Calculated properties

- CoLiF4 (I41/amd): r2SCAN meta-GGA largest spin moment on one atom 3.164 μB; vs expt.: CoLiF4 (P21/c): ordered moment = 3.62 μB (for Co, at 2 K, by neutron diffraction, on a powder)
- BiFeO3 (P4mm), at 3 GPa: DFT-LDA largest spin moment on one atom 3.520 μB; vs expt.: BiFeO3 (rhombohedrally distorted perovskite, R3c) at ambient pressure: ordered moment = 4.11 μB (single crystal, for Fe)
- Sn2FeNaO6 (C2/c), -0.8% isotropic strain within the (001) plane: LAK (remark: not the ground state) largest spin moment on one atom 4.158 μB
- alpha-TiCl3 (R-3): rev-vdW-DF2 largest spin moment on one atom 0.834 μB
- TiPbN2 (P-6m2): HSE06 hybrid DFT largest spin moment on one atom 0.996 μB
- AlMnGd2O6 (R-3), at a pressure of 16 GPa: DFT (PBE) largest spin moment on one atom 6.783 μB
- Mn2Cr2Bi2O9 (Pbam): r2SCAN meta-GGA largest spin moment on one atom 4.360 μB
- EuH2 (Pnma), +1.5% biaxial (001) strain at constant perpendicular cell length: SCAN largest spin moment on one atom 6.617 μB
- cubic VCaO3: HSE06 hybrid DFT (remark: doubtful) largest spin moment on one atom 0.808 μB
- FePO3 (R3m): mBJ largest spin moment on one atom 4.071 μB
- VBiN2Br2 (Amm2): AM05 largest spin moment on one atom 1.181 μB
- Cr2ZrN3 (P-3m1), keeping the ZrTi2N3 lattice: DFT (PBEsol) largest spin moment on one atom 2.205 μB
- Ge2VO4 (P42/mbc): PBE+U largest spin moment on one atom 1.080 μB
- MnBr2 (C2/m), +1.6% isotropic strain within the (001) plane: HSEsol largest spin moment on one atom 4.554 μB; vs expt.: unstrained MnBr2 (CdI2 type, P-3m1): ordered moment = 5 μB (for Mn)
- RbV2O5 (Pmmn): r²SCAN+rVV10 largest spin moment on one atom 0.587 μB
- FeAgO2 (Cmcm): DFT-LDA largest spin moment on one atom 3.910 μB
- CrCsP2Se7 (C2), at a pressure of 2 GPa: HSEsol largest spin moment on one atom 3.073 μB
- V3MgLi2O8 (P31c): PBE+U largest spin moment on one atom 1.030 μB
- Mo2Ni9Ga3 (P-3m1): DFT (PBE) largest spin moment on one atom 0.000 μB
- Fe2BiScO6 (R3), opposite spins on successive (0001) layers: DFT-LDA largest spin moment on one atom 3.313 μB, energy relative to the ferromagnetic start -14.48 meV per Fe atom
- SrPbRu2O6 (Pmn21): DFT (PBE) (remark: doubtful) largest spin moment on one atom 0.981 μB
- AlV2TiC2 (P63/mmc): DFT (PBE) largest spin moment on one atom 0.000 μB
- O3-NaCrO2 (R-3m): DFT (PBE) (remark: not the ground state) largest spin moment on one atom 2.704 μB
- CrN (I4/mmm): DFT-LDA largest spin moment on one atom 2.024 μB; vs expt.: CrN (phase not stated): ordered moment = 2.36 μB (for Cr, 4.2 K, low-temperature distorted phase, neutron diffraction)